DFT results

Ba2BiLuO6 (R-3, No. 148); SevenNet-l3i5+D3(BJ) (machine-learned potential); cell volume per atom: 15.7 Å3/atom
CdSnO3 (P21/m); PBEsol; Debye temperature Θ_D from the average sound velocity: 308.7 K
inverse perovskite CInTi3; LDA; DOS within ~0.4 eV of E_F: 0.697 states/eV per atom
C4CdHgN4S4 (I-4, No. 82), +1.5% strain applied along the [100] axis; SCAN0; calculated band gap: 4.43 eV; vs experiment: unstrained C4CdHgN4S4 (I-4): band gap 3.27 eV
MnSe4Te2W2 (P3m1, No. 156); LDA (remark: not the ground state); magnetic moment: 0.11 μB per atom
AgIn2Sc (Fm-3m, No. 225); HSE03; cell volume per atom: 21.5 Å3/atom
KLi2F3 (Immm); HSE06; calculated direct band gap: 9.511 eV
GeSi3 (R-3, No. 148); HSE06 (remark: doubtful); calculated direct band gap: 0.337 eV
fluorite O2Ti (Fm-3m, No. 225); r2SCAN; cell volume per atom: 9.2 Å3/atom; vs experiment: O2Ti (P42/mnm): volume 10.41 Å³/atom (diffraction)
Ba2CaS3SeSn (Pm, No. 6); r2SCAN; ΔH_f: -1.87 eV/atom
Cu2CdSiSe4 (Pmn21), -1% uniaxial strain along [100]; r2SCAN; elastic strain energy: 0.494 meV atom⁻¹; applied uniaxial stress (σ > 0 for tension): -0.708 GPa
GaMnTi (I4mm, No. 107), constrained to the VMnGa lattice; r2SCAN (remark: doubtful: the gap is so narrow that the bands may be crossed or inverted); calculated band gap: 0.03 eV
Al3CuRu2 (Cmmm, No. 65), under 5 GPa; PBEsol; DOS within ~0.2 eV of E_F: 0.307 states/eV per atom
HfS6SnZr (Cm, No. 8), +2% biaxial (001) strain at constant perpendicular cell length; GW (G₀W₀@r2SCAN); calculated band gap: 1.62 eV
Y2Pt3Cu (R-3m); HSE06; calculated band gap: 0.00 eV
2H-BaNiO3 (P63/mmc), -1% uniaxial strain along [0001]; r2SCAN; elastic strain energy: 1.109 meV atom⁻¹; applied uniaxial stress (σ > 0 for tension): -2.702 GPa
Na2SiTe4Zn (I-4, No. 82); PBEsol; ΔH_f: -0.46 eV/atom
Al2AsSb (P-4m2, No. 115), -2.4% isotropic strain within the (001) plane; r2SCAN; lattice strain Δd/d_0 of the (001) planes: 2.217 %
WV2TaC4 (Pmm2); r2SCAN; density ρ: 10.78 g/cm^3; mean distance to the closest neighbouring atom: 2.102 Å; lattice constant a: 3.037 Å; cell parameter along the b axis: 4.305 Å; c lattice constant: 6.063 Å; average nearest-neighbor distance at the 6-coordinate W site: 2.166 Å
CdSnGe2O6 (R3), on the lattice of MgSnGe2O6; r2SCAN+rVV10; lowest optical-branch frequency at the BZ center (negative for an imaginary mode): 84.34 cm-1
CoSi (Pnma), +2.4% biaxial strain in the (001) plane, other dimensions held; PBEsol; calculated band gap: 0.00 eV
C4Hf2MoSi (P3m1, No. 156); HSE06; C33: 370.6 GPa; C44: 8.45 GPa; Poisson's ratio (Hill): 0.417
As4PdSr3 (Immm, No. 71), -1.2% isotropic strain within the (001) plane; PBEsol (remark: without LO-TO splitting); top zone-centre optical mode: 246 cm-1
CuGaHg2Te4 (I-42m, No. 121); r2SCAN; lattice constant a: 6.255 Å; c lattice constant: 12.76 Å; density ρ: 6.952 g/cm^3; mean distance to the closest neighbouring atom: 2.663 Å; average bond length from Te to its 4 closest atoms: 2.730 Å